DFT results

Compound	Symmetry	System	Method	Volume [Å³/atom]	observed
InGa3N4	R3m	-	MACE-MPA-0 (machine-learned potential)	12.7	-
rhombohedral Bi2Se3	-	-	GFN1-xTB (tight binding)	25.7	volume 28.38 Å³/atom (diffraction)
Be2Si	Fm-3m	-0.5% biaxial strain in the (001) plane	SevenNet-l3i5 (machine-learned potential)	12.3	-
AlBNSb	Cm, No. 8	-0.75% uniaxial strain along [010]	vdW-DF-cx	15.8	-
2H-MoTe2	P63/mmc, No. 194	-	rev-vdW-DF2	25.4	volume 24.96 Å³/atom (diffraction)
LiCrNbO4	Imma, No. 74	-	LDA	10.2	-
LiBS2	R3m, No. 160	-	GGA-PBE	15.4	-
Cs3GaCl6	Fm-3m, No. 225	-	MACE-MPA-0 (machine-learned potential)	36.6	-
Cd5S3Se2	R3m, No. 160	at 8 GPa	Stillinger-Weber (force field)	23.1	-
WNbSe2Te2	P-6m2, No. 187	-	PBE+D3(BJ)	22.5	-
Mg3ZnO4	Pm-3m, No. 221	at 15 GPa	SevenNet-0 (machine-learned potential)	9.0	-
BiTlTe2	I4/mcm, No. 140	-	PET-MAD-S 1.6 (machine-learned potential)	36.2	-